{"formula": "IrMgRuTi", "sg": "F-43m", "case": "+1% equibiaxial strain in (111)", "xc": "DFT-HSE06", "V/N [Å^3/atom]": 14.5}
{"formula": "B₈CdTa₃", "sg": "P6/mmm", "xc": "r2SCAN-L", "remark": "doubtful: it relaxed to a cell whose proportions differ from the given one's by over 8%", "V/N [Å^3/atom]": 10.6}
{"formula": "AlIrMo₆", "sg": "Pm-3", "xc": "DFT-PBEsol", "V/N [Å^3/atom]": 15.0}
{"formula": "Au₂CuNb₃Zn₆", "sg": "Cmmm", "case": "under uniaxial strain of -3.6% in the [010] direction", "xc": "HISS+SOC", "V/N [Å^3/atom]": 15.3}
{"formula": "GaAl2B2Sb5", "sg": "R3m", "case": "-0.5% uniaxial strain along [0001]", "xc": "DFT-PBEsol", "V/N [Å^3/atom]": 24.2}
{"formula": "CsGaSe₄Zn₂", "sg": "I222", "xc": "DFT-HSE06", "V/N [Å^3/atom]": 32.2}
{"formula": "Ag₃Pt", "sg": "I4/mmm", "xc": "rMS-RPBEl", "V/N [Å^3/atom]": 16.5}
{"formula": "ω-Nb", "sg": "P6/mmm", "experimental value": "Nb (Im-3m): volume 18.07 Å³/atom (diffraction)", "xc": "vdW-DF-cx", "V/N [Å^3/atom]": 18.0}
{"formula": "Hf₂NZn", "sg": "R-3m", "case": "-1.2% equibiaxial strain in (0001)", "xc": "PET-OMat-S (machine-learned potential)", "V/N [Å^3/atom]": 15.4}
{"formula": "S₄SeZr", "sg": "P2/m", "xc": "rVV10", "V/N [Å^3/atom]": 22.7}
{"formula": "CdF₆Pb", "sg": "R-3", "case": "+3% equibiaxial strain in (0001)", "xc": "OFR2", "V/N [Å^3/atom]": 15.6}
{"formula": "S₄SnSr₂", "sg": "P2₁/m", "experimental value": "S4SnSr2 (Ama2): volume 26.61 Å³/atom (diffraction)", "xc": "DFT-PBEsol", "V/N [Å^3/atom]": 26.1}
{"formula": "CClLa₂", "sg": "R-3m", "experimental value": "volume 23.54 Å³/atom (diffraction)", "xc": "DFT-PBEsol", "V/N [Å^3/atom]": 22.7}
{"formula": "BiIn₃Te₂", "sg": "C2/m", "xc": "DFT-PBEsol", "V/N [Å^3/atom]": 29.4}
{"formula": "Au₃Mg₂Zn₃", "sg": "Amm2", "xc": "PET-MAD-S 1.6 (machine-learned potential)", "V/N [Å^3/atom]": 16.8}
{"formula": "AuPd₄", "sg": "Immm", "case": "+1.5% equibiaxial strain in (010)", "xc": "EAM (force field)", "V/N [Å^3/atom]": 15.3}
{"formula": "CuHfMoTi", "sg": "F-43m", "xc": "r2SCAN+rVV10", "V/N [Å^3/atom]": 16.0}
{"formula": "ZnCd4In2S8", "sg": "I-4m2", "xc": "PET-OMAD-S (machine-learned potential)", "V/N [Å^3/atom]": 24.0}
{"formula": "As₃Ga₂In₂P", "sg": "P3m1", "xc": "DFT (LDA)", "V/N [Å^3/atom]": 24.2}
{"formula": "C₂NO₃Y₆", "sg": "C2/m", "case": "under 6 GPa pressure", "xc": "DFT (LDA)", "V/N [Å^3/atom]": 13.6}
{"formula": "Al₂INaS₃", "sg": "Cm", "case": "-1.5% equibiaxial strain in (001)", "xc": "MACE-MPA-0 (machine-learned potential)", "V/N [Å^3/atom]": 26.4}
{"formula": "SSeW", "sg": "R3m", "xc": "r2SCAN+rVV10", "V/N [Å^3/atom]": 19.4}
{"formula": "ScZrN", "sg": "P3m1", "xc": "DFT-r2SCAN", "V/N [Å^3/atom]": 16.3}
{"formula": "Ge₂NiY", "sg": "R-3m", "xc": "DFT (LDA)", "V/N [Å^3/atom]": 16.8}